Q: What does DFT-r2SCAN give for ScTaMo4 (C2/m)?
A: The average Ta-site bond length (8 nearest neighbors) is 2.840 angstrom.

Task: estimate the WC result for trigonal CdPb₅S₃Te₃ (#156).
Answer: formation energy per atom -0.42 eV/atom

Task: estimate the MACE-MPA-0+D3(BJ) (machine-learned potential) result for monoclinic niobium oxide dibromide (#5).
Answer: formation energy per atom -1.78 eV/atom

Q: What does HSEsol give for ZrTiTe4 (P2/m) (remark: doubtful: the average over energy may be far from the value at the Fermi level itself, and can even change the other way)?
A: The D(E) averaged from about 0.2 eV below to about 0.2 eV above E_F is 0.211 states/eV per atom.

Q: What does rev-vdW-DF2 give for rhombohedral magnesium scandium sulfide (#166) (+3.6% shear, axes [112̄0] and [11̄00])?
A: The calculated band gap E_g is 1.65 eV.
In the lab, unstrained MgSc2S4 (Fd-3m) shows a band gap of 3.0 eV (powder, 300 K, optical).

Task: estimate the DFT (LDA) result for trigonal MnMo₂S₂Se₄ (#156) (remark: not the ground state).
Answer: net magnetic moment μ 0.13 μ_B/atom

Task: estimate the DFT-PBEsol result for Sr2SnTe3 (P-3m1).
Answer: second-order elastic constant C13 30.02 GPa, second-order elastic constant C33 59.23 GPa, second-order elastic constant C44 34.37 GPa, Hill-averaged Poisson ratio 0.258, v_L (polycrystal) 3.557 km/s and polycrystalline transverse sound velocity 2.032 km/s

Task: estimate the DFT-PBEsol result for orthorhombic ZnPd₃O₆ (#65) (uniaxial [010] strain of -0.5%).
Answer: calculated band gap E_g 0.16 eV

Q: What does EAM (force field) give for L12 trinickel aluminide (uniaxial [111] strain of -1.6%)?
A: The average volume per atom is 10.9 A^3/atom.

Q: What does SG4 give for TlNO2 (P3121) (+2.4% biaxial strain in the (0001) plane) (remark: doubtful)?
A: The orientationally averaged effective hole mass (harmonic average) is 1.646 m₀.

Task: estimate the DFT-HSE06 result for tetragonal ordered CaHf₀.₅Ti₀.₅O₃ (#124).
Answer: D_calc 5.569 g/cm3, mean distance to the closest neighbouring atom 2.065 angstrom, unit-cell edge length a 5.476 angstrom and lattice constant c 8.005 angstrom

Task: estimate the PBEsol+DMFT result for monoclinic Ni₄PtFe₃ (#12).
Answer: calculated band gap E_g 0.00 eV

Task: estimate the DFT (LDA) result for monoclinic AgPd₅ (#12) (-2% (001) biaxial strain).
Answer: average volume per atom 14.1 A^3/atom

Q: What does MACE-MPA-0 (machine-learned potential) give for orthorhombic ZnMg₂S₂Se (#36)?
A: The Voigt–Reuss–Hill shear modulus is 20.14 GPa, the VRH-averaged elastic modulus E is 53.73 GPa, the Hill-averaged Poisson ratio is 0.334, the v_L (polycrystal) is 5.160 km/s, the polycrystalline transverse sound velocity is 2.578 km/s and the Debye temperature derived from elastic moduli is 300.7 K.

Task: estimate the DFT-HSE06 result for Ta4W2Mo3 (P-3m1).
Answer: calculated band gap E_g 0.00 eV

Q: What does SOGGA give for tetragonal WTi₂Ge₂ (#127)?
A: The average volume per atom is 15.1 A^3/atom.